Calculations on trigonal Te [P3121] with MACE-MPA-0 (machine-learned potential) (remark: doubtful: it relaxed to a cell whose proportions differ from the given one's by over 8%) yield a volume of 32.6 Å³ per atom. Measurements on it find a volume of 33.77 Å³/atom (diffraction).

With HSE06@PBE, we obtain for Sn2Ge2SSe2Te [Pm, No. 6] (at a pressure of 3 GPa) (remark: doubtful: the step to a band edge, which was taken from another method's bands, may not hold here) a calculated band gap of 0.50 eV.

Calculations on Ba2PdWO6 [Fm-3m, No. 225] with PBEsol yield a volume of 13.7 Å³ per atom.

Calculations on Fe7Pd [Cmmm, No. 65] (ε_[100] = -1%, uniaxial) with PBE yield a longest distance from Pd to its first shell of neighbours of 3.039 Å and a mean transverse strain of 0.383 %.